Computed values

* monoclinic C₄H₉N in P2₁/c, sheared by +6.75% between the [100] and [010] axes: r2SCAN+rVV10 (remark: doubtful: the cell may not be fully relaxed) calculated direct gap E_g,dir 4.520 eV
* CsNaOsO4 in I-4: HSE06 hybrid DFT calculated direct gap E_g,dir 2.466 eV
* Na2SeS in P63mc: QSGW calculated direct gap E_g,dir 3.422 eV
* trigonal In₂Al₄As₃P₃ in P3m1: DFT-LDA calculated direct gap E_g,dir 1.142 eV
* cubic H₈As₂ClF in F4̄3m: r2SCAN meta-GGA calculated direct gap E_g,dir 5.290 eV
* orthorhombic ordered YGa₀.₅In₀.₅N₂ in Cmmm: r2SCAN meta-GGA (remark: doubtful: the cell's symmetry or starting geometry may have kept it from a lower structure) calculated direct gap E_g,dir 0.955 eV
* Ba3Sr5Ti8O24 in P4/mmm, +1.5% biaxial strain in the (110) plane: DFT-LDA calculated direct gap E_g,dir 1.651 eV
* chalcopyrite silver aluminum sulfide, +2% (100) biaxial strain, out-of-plane dimension fixed: PBEsol+D3 calculated direct gap E_g,dir 1.948 eV [measured: AgAlS2 (I-42d): band gap = 3.19 eV (the energy of the direct band-edge exciton, at 300 K, by thermoreflectance spectroscopy, on a single crystal)]
* cubic LiYNiSn in F4̄3m: GGA-PBEsol calculated direct gap E_g,dir 0.933 eV
* rocksalt lead selenide, under 2 GPa: B3PW91 calculated direct gap E_g,dir 1.098 eV [measured: PbSe (rocksalt, Fm-3m) at ambient pressure: smallest direct gap = 0.29 eV (300 K, direct)]
* rhombohedral SrPdH₆ in R3̄m, with the lattice vectors of SrNiH₆: HSE06 hybrid DFT calculated direct gap E_g,dir 3.232 eV, median optical excitation energy 6.188 eV
* orthorhombic SrPbSnO₄ in Cmcm: HLE16 calculated direct gap E_g,dir 3.241 eV
* monoclinic SbSc₃Se₆ in P2₁/m: evGW@r2SCAN calculated direct gap E_g,dir 2.044 eV
* rhombohedral LiScZr₂O₆ in R3: N12-SX calculated direct gap E_g,dir 6.258 eV
* cubic NaSrTiBiO₆ in F4̄3m: HSE06 hybrid DFT calculated direct gap E_g,dir 2.464 eV
* hexagonal MgCdZnSe₃ in P6₃mc: PBEsol+U calculated direct gap E_g,dir 1.095 eV